Calculated properties

Task: estimate the DFT-PBEsol result for MnZn3 [P63/mmc] (-1% uniaxial strain along [1-100]).
Answer: density of states within about 0.2 eV of the Fermi level 0.425 states/eV per atom, spin polarisation near the Fermi level -17.96 %, largest spin moment on one atom 2.991 μB, energy relative to the unstrained cell 0.468 meV/atom and uniaxial stress, positive in tension -1.210 GPa
In experiments on unstrained MnZn3 (α), the ordered moment is 2.5 μB (for Mn, neutron diffraction).

Task: estimate the DFT-PBE result for L21 ZnNi₂Ge (at 3 GPa).
Answer: volume 12.1 Å³/atom

Task: estimate the SevenNet-0 (machine-learned potential) result for AlIn₂NSb₂ [Cm, #8] (remark: doubtful: it relaxed to a cell whose proportions differ from the given one's by over 8%).
Answer: volume 26.3 Å³/atom

Task: estimate the DFT-PBEsol result for Cd3HgSe4 [Pm].
Answer: lattice constant a 7.047 Å, lattice constant b 4.319 Å, lattice constant c 7.469 Å, density 6.235 g/cm³, mean distance to the nearest neighbour 2.639 Å and β of the conventional cell 90.00 °

Task: estimate the PBEsol+U result for tetragonal CdCu₂GeSe₄ (-3.6% (001) biaxial strain) (remark: doubtful: the gap is so narrow that the bands may be crossed or inverted).
Answer: computed band gap 0.10 eV
Experiment gives unstrained CdCu2GeSe4 (tetragonal stannite, I-42m) a band gap of 1.2 eV (single crystal, 300 K, optical absorption).

Q: What does DFT-PBE give for CsCl-type RuTi (-0.8% (001) biaxial strain)?
A: The density is 8.565 g/cm³, the mean distance to the nearest neighbour is 2.657 Å, the shortest distance from Ti to its first shell of neighbours is 2.657 Å, the longest distance from Ti to its first shell of neighbours is 2.657 Å and the strain normal to the (001) plane is 0.465 %.

Q: What does DFT-PBEsol give for MoCoSi₄ [Cmmm, #65]?
A: The density of states within about 0.2 eV of the Fermi level is 0.607 states/eV per atom, the spin polarisation near the Fermi level is 5.37 %, the shear modulus (Hill average) is 80.10 GPa, the Young's modulus (Hill average) is 210.8 GPa and the largest spin moment on one atom is 0.472 μB.

Task: estimate the DFT-PBE result for CoIr2NiSi4 [Pm] (-1.5% biaxial strain in the (001) plane).
Answer: computed band gap 0.00 eV